| crystal | symmetry | system | theory | result | experiment |
|---|---|---|---|---|---|
| GaB$_3$P$_4$ | P$\bar{4}$3m | - | PET-OMAD-S (machine-learned potential) | E$_f$ -0.24 eV/atom | - |
| RbN$_3$ | P4/mmm | P = 8 GPa | r²SCAN | mean atomic volume 15.6 Å³ per atom | - |
| VNb2CN2 | P-6m2 | - | PBEsol | elastic stiffness constant C$_{33}$ 833.2 GPa; elastic stiffness constant C$_{44}$ 171.3 GPa; direction-averaged ω$_p$ 3.727 eV; ħω_p,ab 4.406 eV; (ρλ)_avg over directions 14.64 10⁻¹⁶ Ω m²; in-plane ρλ product 10.66 10⁻¹⁶ Ω m² | - |
| hexagonal ZnTe | P6$_3$mc | - | PBEsol | lowest zone-center optical phonon frequency (negative if imaginary) 44.25 1/cm; lattice thermal conductivity (κ$_{xx}$ + κ$_{yy}$ + κ$_{zz}$)/3 at 300 K 17.40 W/m·K; lattice contribution to the thermal conductivity normal to the c axis at 300 K 17.25 W/m·K; κ$_L$ along the c axis at 300 K 17.69 W/m·K; average κ$_L$ at 300 K (isotopically pure) 18.04 W/m·K | ZnTe (F-43m): thermal conductivity = 0.18 W/(cm K) (300 K, lattice part), thermal conductivity = 18 W/(m K) (300 K); ZnTe (cubic, F-43m): thermal conductivity = 0.18 W/(cm K), or 18 W/(m K) (300 K) |
| TiTaNbAl$_5$ | P4/mmm | - | r²SCAN | electronic DOS in a window of about ±0.2 eV centered on the Fermi energy 0.320 states/eV per atom | - |
| NiSi$_3$P$_4$ | I$\bar{4}$2m | +2% isotropic strain within the (001) plane | PBEsol | strain energy per atom 7.049 meV per atom; average of the two in-plane principal stresses (tension taken as positive) 3.235 GPa | - |
| NbPt | P63/mmc | - | MACE-MPA-0 (machine-learned potential) | elastic stiffness constant C$_{11}$ 166.7 GPa; elastic stiffness constant C$_{12}$ 174.4 GPa; elastic stiffness constant C$_{13}$ 106.4 GPa; elastic stiffness constant C$_{33}$ 273.3 GPa; elastic stiffness constant C$_{44}$ 27.41 GPa | - |
| 1T-PdTe$_2$ | - | -2.4% isotropic strain within the (0001) plane | PBE | mean atomic volume 25.5 Å³ per atom | unstrained PdTe2 (P-3m1): volume = 23.90 Å³/atom (113 K, diffraction) |